Simulation summary

ordered Hf<sub>0.6</sub>Zr<sub>0.4</sub>N [#166], uniaxial strain ∥ [1-100]: +1%
functional: DFT-r2SCAN
c-axis length: 39.36 Å
mass density: 11.11 g/cm3
mean NN distance: 2.248 Å
shortest Zr–neighbor distance in the first coordination shell: 2.313 Å
largest Zr–ligand distance in the first coordination shell: 2.332 Å
mean transverse normal strain: -0.283 %

Ba<sub>4</sub>Hf<sub>2</sub>ZrTiO<sub>12</sub> [#107], uniaxial strain ∥ [100]: -0.5%
functional: DFT-PBE
c-axis length: 8.363 Å
mass density: 7.098 g/cm3
mean NN distance: 2.217 Å
shortest Ti–neighbor distance in the first coordination shell: 1.919 Å
largest Ti–ligand distance in the first coordination shell: 2.137 Å
mean transverse normal strain: 0.130 %

MoTiSr3O7 [#107], (100) biaxial strain, ε = +2%
functional: DFT-PBE
c-axis length: 21.19 Å
mass density: 5.194 g/cm3
mean NN distance: 2.148 Å
shortest O–neighbor distance in the first coordination shell: 1.948 Å
largest O–ligand distance in the first coordination shell: 2.117 Å
ε<sub>⊥</sub> (normal to the (100) plane): -1.066 %

Fe<sub>5</sub>CoPtNi [#123], uniaxial strain ∥ [010]: -1.6%
functional: DFT-PBEsol
c-axis length: 7.270 Å
mass density: 10.50 g/cm3
mean NN distance: 2.472 Å
shortest Pt–neighbor distance in the first coordination shell: 2.537 Å
largest Pt–ligand distance in the first coordination shell: 2.653 Å
mean transverse normal strain: 0.753 %

La<sub>2</sub>FeCoSi<sub>2</sub> [#115], (100)-plane biaxial strain: -0.5%
functional: DFT-PBE
c-axis length: 7.361 Å
mass density: 6.244 g/cm3
mean NN distance: 2.558 Å
shortest La–neighbor distance in the first coordination shell: 3.036 Å
largest La–ligand distance in the first coordination shell: 3.445 Å

hexagonal close-packed Tm, uniaxial strain ∥ [11-20]: -2%
functional: DFT-PBEsol
c-axis length: 5.766 Å
mass density: 9.143 g/cm3
mean NN distance: 3.449 Å
shortest Tm–neighbor distance in the first coordination shell: 3.449 Å
largest Tm–ligand distance in the first coordination shell: 3.538 Å
mean transverse normal strain: 0.664 %
experiment: unstrained Tm (P63/mmc): density = 9.32 g/cm³; unstrained Tm (hcp, P63/mmc): a = 3.538, c = 5.555 Å

CrMoN<sub>2</sub> [#164], (10-10)-plane biaxial strain: +1%
functional: DFT-PBE
remark: doubtful
c-axis length: 5.452 Å
mass density: 7.882 g/cm3
mean NN distance: 2.080 Å
shortest N–neighbor distance in the first coordination shell: 2.048 Å
largest N–ligand distance in the first coordination shell: 2.181 Å
ε<sub>⊥</sub> (normal to the (10-10) plane): -0.634 %

Pt<sub>5</sub>SSe<sub>6</sub>Te<sub>3</sub> [#156], (0001)-plane biaxial strain: -1%
functional: r2SCAN+D3(BJ)
remark: doubtful
c-axis length: 26.91 Å
ε<sub>⊥</sub> (normal to the (0001) plane): 3.089 %

CsAlH<sub>4</sub> [#119]
functional: DFT-PBE
remark: doubtful
c-axis length: 4.594 Å

Li<sub>5</sub>AgO<sub>2</sub>S [#123], uniaxial strain ∥ [100]: +0.75%
functional: DFT-PBEsol
c-axis length: 8.096 Å
mass density: 2.941 g/cm3
mean NN distance: 2.015 Å
shortest Li–neighbor distance in the first coordination shell: 1.919 Å
largest Li–ligand distance in the first coordination shell: 2.027 Å
mean transverse normal strain: -0.120 %

tetragonal BaTiO<sub>3</sub> [#99], uniaxial strain ∥ [100]: -2%
functional: DFT-r2SCAN
remark: doubtful
c-axis length: 4.167 Å
shortest O–neighbor distance in the first coordination shell: 1.815 Å
experiment: unstrained BaTiO3 (tetragonal perovskite, P4mm): a = 3.992, c = 4.036 Å (298 K)

WNbTe4 [#187], uniaxial strain ε = -1% along [11-20]
functional: rev-vdW-DF2
c-axis length: 13.94 Å
mass density: 8.417 g/cm3
mean NN distance: 2.766 Å
shortest Nb–neighbor distance in the first coordination shell: 2.789 Å
largest Nb–ligand distance in the first coordination shell: 2.796 Å
mean transverse normal strain: 0.298 %

CuSn<sub>3</sub>O<sub>4</sub> [#99], (100)-plane biaxial strain: +1.5%
functional: rev-vdW-DF2
c-axis length: 9.200 Å
mass density: 5.884 g/cm3
mean NN distance: 2.133 Å
shortest Cu–neighbor distance in the first coordination shell: 1.937 Å
largest Cu–ligand distance in the first coordination shell: 1.979 Å
ε<sub>⊥</sub> (normal to the (100) plane): -1.106 %

YTaO<sub>4</sub> [#115]
functional: DFT-PBEsol
remark: doubtful
c-axis length: 5.340 Å

Pb<sub>3</sub>ZrTi<sub>2</sub>O<sub>9</sub> [#99], (100)-plane biaxial strain: +1.2%
functional: DFT-PBE
c-axis length: 14.30 Å
mass density: 7.188 g/cm3
mean NN distance: 2.033 Å
shortest O–neighbor distance in the first coordination shell: 1.736 Å
largest O–ligand distance in the first coordination shell: 2.091 Å
ε<sub>⊥</sub> (normal to the (100) plane): -0.860 %

PbZnSeTe [#160]
functional: PBE+D3(BJ)
remark: doubtful
c-axis length: 23.76 Å

ScBiFe2O6 [R3], +4.5% biaxial strain in the (0001) plane
functional: DFT-PBEsol
remark: doubtful: the run may have ended in a false, metastable or unconverged electronic or spin state
c-axis length: 13.52 Å
mass density: 6.447 g/cm3
mean NN distance: 2.037 Å
shortest Bi–neighbor distance in the first coordination shell: 2.350 Å
largest Bi–ligand distance in the first coordination shell: 2.384 Å
ε<sub>⊥</sub> (normal to the (0001) plane): -0.973 %

Ag<sub>6</sub>InSn [#123], (100)-plane biaxial strain: +1%
functional: DFT-PBE
c-axis length: 8.612 Å
mass density: 9.487 g/cm3
mean NN distance: 2.986 Å
shortest In–neighbor distance in the first coordination shell: 2.984 Å
largest In–ligand distance in the first coordination shell: 3.024 Å
ε<sub>⊥</sub> (normal to the (100) plane): -1.641 %

ordered Ge<sub>0.5</sub>Si<sub>2.5</sub>N<sub>4</sub> [#82], (100)-plane biaxial strain: +4.5%
functional: DFT-r2SCAN
c-axis length: 6.825 Å
mass density: 3.755 g/cm3
mean NN distance: 1.768 Å
shortest N–neighbor distance in the first coordination shell: 1.748 Å
largest N–ligand distance in the first coordination shell: 1.871 Å
ε<sub>⊥</sub> (normal to the (100) plane): -4.276 %

WAl<sub>4</sub> [#87], (100)-plane biaxial strain: +1.2%
functional: DFT-PBE
c-axis length: 3.629 Å

ordered Sn<sub>0.2</sub>Si<sub>0.8</sub>C [#160], (10-10)-plane biaxial strain: -1.2%
functional: DFT (LDA)
c-axis length: 38.52 Å
mass density: 4.383 g/cm3
mean NN distance: 1.877 Å
shortest C–neighbor distance in the first coordination shell: 1.820 Å
largest C–ligand distance in the first coordination shell: 2.030 Å
ε<sub>⊥</sub> (normal to the (10-10) plane): 0.503 %

Cd<sub>3</sub>S<sub>2</sub>Se [#156], (10-10)-plane biaxial strain: -3%
functional: DFT-PBEsol
c-axis length: 19.82 Å
mass density: 5.312 g/cm3
mean NN distance: 2.516 Å
shortest S–neighbor distance in the first coordination shell: 2.496 Å
largest S–ligand distance in the first coordination shell: 2.528 Å
ε<sub>⊥</sub> (normal to the (10-10) plane): 3.476 %

NiAs-type MoN [P63/mmc], +0.75% biaxial strain in the (10-10) plane
functional: DFT-PBE
c-axis length: 5.728 Å
mass density: 8.972 g/cm3
mean NN distance: 2.185 Å
shortest N–neighbor distance in the first coordination shell: 2.185 Å
largest N–ligand distance in the first coordination shell: 2.189 Å
ε<sub>⊥</sub> (normal to the (10-10) plane): -0.547 %
experiment: unstrained MoN (hexagonal): density = 9.18 g/cm³ (theoretical density)

Ba<sub>2</sub>Zn<sub>3</sub>As<sub>2</sub>O<sub>2</sub> [#139], (100)-plane biaxial strain: -3%
functional: DFT-PBEsol
c-axis length: 18.93 Å
mass density: 6.688 g/cm3
mean NN distance: 2.385 Å
shortest O–neighbor distance in the first coordination shell: 2.013 Å
largest O–ligand distance in the first coordination shell: 2.126 Å
ε<sub>⊥</sub> (normal to the (100) plane): 2.465 %
experiment: unstrained Ba2Zn3As2O2 (I4/mmm): c = 19.713 Å

Ti<sub>3</sub>W<sub>3</sub>Al<sub>2</sub>C<sub>4</sub> [#164], (10-10)-plane biaxial strain: -1.5%
functional: DFT-PBE
c-axis length: 18.46 Å
mass density: 9.090 g/cm3
mean NN distance: 2.214 Å
shortest Al–neighbor distance in the first coordination shell: 2.759 Å
largest Al–ligand distance in the first coordination shell: 3.037 Å
ε<sub>⊥</sub> (normal to the (10-10) plane): 0.945 %

LaSc<sub>2</sub>S<sub>4</sub>I [#123], uniaxial strain ∥ [100]: -3%
functional: DFT-PBEsol
c-axis length: 10.53 Å
mass density: 3.396 g/cm3
mean NN distance: 2.572 Å
shortest Sc–neighbor distance in the first coordination shell: 2.454 Å
largest Sc–ligand distance in the first coordination shell: 2.798 Å
mean transverse normal strain: 1.199 %

NaCa<sub>2</sub>LaTi<sub>4</sub>O<sub>12</sub> [#111], (100)-plane biaxial strain: -0.8%
functional: DFT-PBE
c-axis length: 7.786 Å
mass density: 4.514 g/cm3
mean NN distance: 2.054 Å
shortest La–neighbor distance in the first coordination shell: 2.468 Å
largest La–ligand distance in the first coordination shell: 2.737 Å
ε<sub>⊥</sub> (normal to the (100) plane): 0.599 %

Ge3SiO8 [R-3], +1.6% uniaxial strain along [1-100]
functional: DFT-PBEsol
c-axis length: 8.145 Å
mass density: 6.107 g/cm3
mean NN distance: 1.859 Å
shortest Ge–neighbor distance in the first coordination shell: 1.893 Å
largest Ge–ligand distance in the first coordination shell: 1.974 Å
mean transverse normal strain: -0.370 %

ordered Ta<sub>0.5</sub>Nb<sub>0.5</sub>Ru<sub>3</sub> [#123], (100)-plane biaxial strain: -1.5%
functional: DFT-PBEsol
c-axis length: 7.563 Å
mass density: 12.96 g/cm3
mean NN distance: 2.681 Å
shortest Ru–neighbor distance in the first coordination shell: 2.680 Å
largest Ru–ligand distance in the first coordination shell: 2.731 Å
ε<sub>⊥</sub> (normal to the (100) plane): 1.626 %

NbWCr<sub>2</sub>N<sub>2</sub> [#129], (100)-plane biaxial strain: +0.75%
functional: DFT-PBE
c-axis length: 14.79 Å
mass density: 10.20 g/cm3
mean NN distance: 2.073 Å
shortest N–neighbor distance in the first coordination shell: 1.988 Å
largest N–ligand distance in the first coordination shell: 2.327 Å
ε<sub>⊥</sub> (normal to the (100) plane): -0.564 %

TiCo<sub>2</sub>Al<sub>2</sub> [#107], uniaxial strain ∥ [100]: +1%
functional: DFT-PBEsol
c-axis length: 15.70 Å
mass density: 5.847 g/cm3
mean NN distance: 2.467 Å
shortest Ti–neighbor distance in the first coordination shell: 2.510 Å
largest Ti–ligand distance in the first coordination shell: 2.991 Å
mean transverse normal strain: -0.356 %

Ti2CoCu [P4/mmm], -0.5% biaxial strain in the (100) plane
functional: DFT-PBEsol
c-axis length: 6.193 Å
mass density: 6.826 g/cm3
mean NN distance: 2.564 Å
shortest Cu–neighbor distance in the first coordination shell: 2.630 Å
largest Cu–ligand distance in the first coordination shell: 3.097 Å
ε<sub>⊥</sub> (normal to the (100) plane): 0.859 %